Simulation summary

* V2O5 (No. 1), no spin: r²SCAN+rVV10 computed band gap E_g 1.6 eV; vs experiment: V2O5 (orthorhombic layered (Pmmn)): optical gap 2.38 eV (optical reflectance)
* DyZr3N2 (No. 15): r2SCAN (remark: 4f levels left out) computed band gap E_g 0.0 eV
* Cs3NaLiAl3TiF18 (No. 8): r2SCAN computed band gap E_g 5.1 eV
* PbSiH3 (No. 164): HSE06 with spin-orbit coupling computed band gap E_g 1.0 eV